{"compound": "Ti₅VC₅", "space_group": "C2/m, monoclinic", "method": "r2SCAN", "remark": "metallic, and in good metals electrons carry most of the heat", "electronic part of the thermal conductivity at 300 K derived from the electrical resistivity via the W–F law [W/(m K)]": 22, "Pugh ratio (K/G)": 1.45, "compressional wave velocity [km s⁻¹]": 9.60, "shear sound velocity [km s⁻¹]": 5.75, "mean sound speed [km s⁻¹]": 6.36, "Debye temperature θ_D [K]": 859, "lower limit of lattice thermal conductivity [W/(m K)]": 2.4}
{"compound": "Zr₄SbN₂S", "space_group": "P6̄m2, hexagonal", "method": "r2SCAN", "remark": "metallic, and in good metals electrons carry most of the heat", "electronic part of the thermal conductivity at 300 K derived from the electrical resistivity via the W–F law [W/(m K)]": 24, "Pugh ratio (K/G)": 1.76, "compressional wave velocity [km s⁻¹]": 6.42, "shear sound velocity [km s⁻¹]": 3.65, "mean sound speed [km s⁻¹]": 4.06, "Debye temperature θ_D [K]": 477, "lower limit of lattice thermal conductivity [W/(m K)]": 1.2}
{"compound": "Hf3ZrSn2C2", "space_group": "P3m1", "method": "r2SCAN", "remark": "metallic, and in good metals electrons carry most of the heat", "electronic part of the thermal conductivity at 300 K derived from the electrical resistivity via the W–F law [W/(m K)]": 43, "Pugh ratio (K/G)": 1.58, "compressional wave velocity [km s⁻¹]": 5.04, "shear sound velocity [km s⁻¹]": 2.95, "mean sound speed [km s⁻¹]": 3.27, "Debye temperature θ_D [K]": 375, "lower limit of lattice thermal conductivity [W/(m K)]": 0.90}
{"compound": "Y3Rh2AgIn3", "space_group": "P-62m", "method": "r2SCAN", "remark": "metallic, and in good metals electrons carry most of the heat", "electronic part of the thermal conductivity at 300 K derived from the electrical resistivity via the W–F law [W/(m K)]": 22, "Pugh ratio (K/G)": 2.94, "compressional wave velocity [km s⁻¹]": 4.19, "shear sound velocity [km s⁻¹]": 2.03, "mean sound speed [km s⁻¹]": 2.28, "Debye temperature θ_D [K]": 243, "lower limit of lattice thermal conductivity [W/(m K)]": 0.59}
{"compound": "Ba2CuZnSn2", "space_group": "P-6m2", "method": "r2SCAN", "remark": "metallic, and in good metals electrons carry most of the heat", "electronic part of the thermal conductivity at 300 K derived from the electrical resistivity via the W–F law [W/(m K)]": 23, "Pugh ratio (K/G)": 1.70, "compressional wave velocity [km s⁻¹]": 3.59, "shear sound velocity [km s⁻¹]": 2.06, "mean sound speed [km s⁻¹]": 2.29, "Debye temperature θ_D [K]": 217, "lower limit of lattice thermal conductivity [W/(m K)]": 0.43}
{"compound": "Nb₂W", "space_group": "I4/mmm, tetragonal", "method": "r2SCAN", "remark": "metallic, and in good metals electrons carry most of the heat", "electronic part of the thermal conductivity at 300 K derived from the electrical resistivity via the W–F law [W/(m K)]": 61, "Pugh ratio (K/G)": 4.84, "compressional wave velocity [km s⁻¹]": 4.76, "shear sound velocity [km s⁻¹]": 1.91, "mean sound speed [km s⁻¹]": 2.17, "Debye temperature θ_D [K]": 250, "lower limit of lattice thermal conductivity [W/(m K)]": 0.72}
{"compound": "V3B2", "space_group": "P4/mbm", "method": "r2SCAN", "remark": "metallic, and in good metals electrons carry most of the heat", "electronic part of the thermal conductivity at 300 K derived from the electrical resistivity via the W–F law [W/(m K)]": 75, "Pugh ratio (K/G)": 1.26, "compressional wave velocity [km s⁻¹]": 9.68, "shear sound velocity [km s⁻¹]": 6.01, "mean sound speed [km s⁻¹]": 6.63, "Debye temperature θ_D [K]": 923, "lower limit of lattice thermal conductivity [W/(m K)]": 2.6}
{"compound": "Ti₂Ni₂Cu₂InAl", "space_group": "P4̄m2, tetragonal", "method": "r2SCAN", "remark": "metallic, and in good metals electrons carry most of the heat", "electronic part of the thermal conductivity at 300 K derived from the electrical resistivity via the W–F law [W/(m K)]": 21, "Pugh ratio (K/G)": 2.43, "compressional wave velocity [km s⁻¹]": 5.75, "shear sound velocity [km s⁻¹]": 2.96, "mean sound speed [km s⁻¹]": 3.32, "Debye temperature θ_D [K]": 413, "lower limit of lattice thermal conductivity [W/(m K)]": 1.1}
{"compound": "ThIrSi3", "space_group": "I4mm", "method": "r2SCAN", "remark": "metallic, and in good metals electrons carry most of the heat", "electronic part of the thermal conductivity at 300 K derived from the electrical resistivity via the W–F law [W/(m K)]": 18, "Pugh ratio (K/G)": 2.23, "compressional wave velocity [km s⁻¹]": 4.97, "shear sound velocity [km s⁻¹]": 2.63, "mean sound speed [km s⁻¹]": 2.94, "Debye temperature θ_D [K]": 336, "lower limit of lattice thermal conductivity [W/(m K)]": 0.84}
{"compound": "ZrPd₅As", "space_group": "P4/mmm, tetragonal", "method": "r2SCAN", "remark": "metallic, and in good metals electrons carry most of the heat", "electronic part of the thermal conductivity at 300 K derived from the electrical resistivity via the W–F law [W/(m K)]": 24, "Pugh ratio (K/G)": 3.24, "compressional wave velocity [km s⁻¹]": 4.81, "shear sound velocity [km s⁻¹]": 2.25, "mean sound speed [km s⁻¹]": 2.53, "Debye temperature θ_D [K]": 297, "lower limit of lattice thermal conductivity [W/(m K)]": 0.80}
{"compound": "TiTaW₆", "space_group": "P4/mmm, tetragonal", "method": "r2SCAN", "remark": "metallic, and in good metals electrons carry most of the heat", "electronic part of the thermal conductivity at 300 K derived from the electrical resistivity via the W–F law [W/(m K)]": 130, "Pugh ratio (K/G)": 2.69, "compressional wave velocity [km s⁻¹]": 4.89, "shear sound velocity [km s⁻¹]": 2.44, "mean sound speed [km s⁻¹]": 2.73, "Debye temperature θ_D [K]": 323, "lower limit of lattice thermal conductivity [W/(m K)]": 0.85}
{"compound": "Heusler Ru₂TiGa", "space_group": "Fm3̄m, cubic", "method": "r2SCAN", "remark": "metallic, and in good metals electrons carry most of the heat", "electronic part of the thermal conductivity at 300 K derived from the electrical resistivity via the W–F law [W/(m K)]": 29, "Pugh ratio (K/G)": 2.36, "compressional wave velocity [km s⁻¹]": 6.17, "shear sound velocity [km s⁻¹]": 3.21, "mean sound speed [km s⁻¹]": 3.60, "Debye temperature θ_D [K]": 445, "lower limit of lattice thermal conductivity [W/(m K)]": 1.2}
{"compound": "TiTaC2", "space_group": "P4/mmm", "method": "r2SCAN", "remark": "metallic, and in good metals electrons carry most of the heat", "electronic part of the thermal conductivity at 300 K derived from the electrical resistivity via the W–F law [W/(m K)]": 49, "Pugh ratio (K/G)": 1.33, "compressional wave velocity [km s⁻¹]": 7.87, "shear sound velocity [km s⁻¹]": 4.82, "mean sound speed [km s⁻¹]": 5.32, "Debye temperature θ_D [K]": 720, "lower limit of lattice thermal conductivity [W/(m K)]": 2.0}
{"compound": "δ-NiIn", "space_group": "Pm3̄m, cubic", "method": "r2SCAN", "remark": "metallic, and in good metals electrons carry most of the heat", "electronic part of the thermal conductivity at 300 K derived from the electrical resistivity via the W–F law [W/(m K)]": 84, "Pugh ratio (K/G)": 3.00, "compressional wave velocity [km s⁻¹]": 4.56, "shear sound velocity [km s⁻¹]": 2.19, "mean sound speed [km s⁻¹]": 2.46, "Debye temperature θ_D [K]": 297, "lower limit of lattice thermal conductivity [W/(m K)]": 0.81}
{"compound": "Hf₂V₃Ir", "space_group": "R3̄m, rhombohedral", "method": "r2SCAN", "remark": "metallic, and in good metals electrons carry most of the heat", "electronic part of the thermal conductivity at 300 K derived from the electrical resistivity via the W–F law [W/(m K)]": 40, "Pugh ratio (K/G)": 2.30, "compressional wave velocity [km s⁻¹]": 5.10, "shear sound velocity [km s⁻¹]": 2.67, "mean sound speed [km s⁻¹]": 2.99, "Debye temperature θ_D [K]": 352, "lower limit of lattice thermal conductivity [W/(m K)]": 0.91}
{"compound": "LaPdGa₂Al₄", "space_group": "P4/mmm, tetragonal", "method": "r2SCAN", "remark": "metallic, and in good metals electrons carry most of the heat", "electronic part of the thermal conductivity at 300 K derived from the electrical resistivity via the W–F law [W/(m K)]": 46, "Pugh ratio (K/G)": 1.62, "compressional wave velocity [km s⁻¹]": 5.68, "shear sound velocity [km s⁻¹]": 3.31, "mean sound speed [km s⁻¹]": 3.67, "Debye temperature θ_D [K]": 410, "lower limit of lattice thermal conductivity [W/(m K)]": 0.96}
{"compound": "AlB2-type YB2", "space_group": "P6/mmm", "method": "r2SCAN", "remark": "metallic, and in good metals electrons carry most of the heat", "electronic part of the thermal conductivity at 300 K derived from the electrical resistivity via the W–F law [W/(m K)]": 50, "Pugh ratio (K/G)": 1.06, "compressional wave velocity [km s⁻¹]": 8.66, "shear sound velocity [km s⁻¹]": 5.59, "mean sound speed [km s⁻¹]": 6.14, "Debye temperature θ_D [K]": 795, "lower limit of lattice thermal conductivity [W/(m K)]": 2.1}
{"compound": "HfZrN₂", "space_group": "P4/mmm, tetragonal", "method": "r2SCAN", "remark": "metallic, and in good metals electrons carry most of the heat", "electronic part of the thermal conductivity at 300 K derived from the electrical resistivity via the W–F law [W/(m K)]": 49, "Pugh ratio (K/G)": 1.67, "compressional wave velocity [km s⁻¹]": 6.85, "shear sound velocity [km s⁻¹]": 3.95, "mean sound speed [km s⁻¹]": 4.39, "Debye temperature θ_D [K]": 574, "lower limit of lattice thermal conductivity [W/(m K)]": 1.6}
{"compound": "ScOs2", "space_group": "P63/mmc", "method": "r2SCAN", "remark": "metallic, and in good metals electrons carry most of the heat", "electronic part of the thermal conductivity at 300 K derived from the electrical resistivity via the W–F law [W/(m K)]": 12, "Pugh ratio (K/G)": 3.79, "compressional wave velocity [km s⁻¹]": 4.88, "shear sound velocity [km s⁻¹]": 2.16, "mean sound speed [km s⁻¹]": 2.44, "Debye temperature θ_D [K]": 285, "lower limit of lattice thermal conductivity [W/(m K)]": 0.79, "lab value": "Debye temperature = 319 K (hexagonal Laves C14, MgZn2-type, calorimetric, low-temperature heat capacity)"}
{"compound": "Ni₂GeSi", "space_group": "Pmn2₁, orthorhombic", "method": "r2SCAN", "remark": "metallic, and in good metals electrons carry most of the heat", "electronic part of the thermal conductivity at 300 K derived from the electrical resistivity via the W–F law [W/(m K)]": 68, "Pugh ratio (K/G)": 2.14, "compressional wave velocity [km s⁻¹]": 6.09, "shear sound velocity [km s⁻¹]": 3.27, "mean sound speed [km s⁻¹]": 3.65, "Debye temperature θ_D [K]": 468, "lower limit of lattice thermal conductivity [W/(m K)]": 1.3}
{"compound": "Mn₃AuN", "space_group": "Pm3̄m, cubic", "method": "r2SCAN", "remark": "metallic, and in good metals electrons carry most of the heat", "Wiedemann–Franz estimate of the electron thermal conductivity in PBEsol at 300 K [W/(m K)]": 24, "Pugh ratio (K/G)": 1.66, "compressional wave velocity [km s⁻¹]": 5.34, "shear sound velocity [km s⁻¹]": 3.08, "mean sound speed [km s⁻¹]": 3.42, "Debye temperature θ_D [K]": 434, "lower limit of lattice thermal conductivity [W/(m K)]": 1.2}
{"compound": "Ti2CuAg", "space_group": "P4mm", "method": "r2SCAN", "remark": "metallic, and in good metals electrons carry most of the heat", "electronic part of the thermal conductivity at 300 K derived from the electrical resistivity via the W–F law [W/(m K)]": 35, "Pugh ratio (K/G)": 2.26, "compressional wave velocity [km s⁻¹]": 5.47, "shear sound velocity [km s⁻¹]": 2.88, "mean sound speed [km s⁻¹]": 3.22, "Debye temperature θ_D [K]": 385, "lower limit of lattice thermal conductivity [W/(m K)]": 1.0}
{"compound": "IrSi2", "space_group": "Cmce", "method": "r2SCAN", "remark": "metallic, and in good metals electrons carry most of the heat", "electronic part of the thermal conductivity at 300 K derived from the electrical resistivity via the W–F law [W/(m K)]": 46, "Pugh ratio (K/G)": 2.24, "compressional wave velocity [km s⁻¹]": 6.05, "shear sound velocity [km s⁻¹]": 3.20, "mean sound speed [km s⁻¹]": 3.58, "Debye temperature θ_D [K]": 435, "lower limit of lattice thermal conductivity [W/(m K)]": 1.2}
{"compound": "SrPdSi₃", "space_group": "I4mm, tetragonal", "method": "r2SCAN", "remark": "metallic, and in good metals electrons carry most of the heat", "electronic part of the thermal conductivity at 300 K derived from the electrical resistivity via the W–F law [W/(m K)]": 33, "Pugh ratio (K/G)": 1.99, "compressional wave velocity [km s⁻¹]": 5.60, "shear sound velocity [km s⁻¹]": 3.07, "mean sound speed [km s⁻¹]": 3.42, "Debye temperature θ_D [K]": 385, "lower limit of lattice thermal conductivity [W/(m K)]": 0.93, "lab value": "Debye temperature = 359 K (polycrystal, calorimetric, low-temperature heat capacity)"}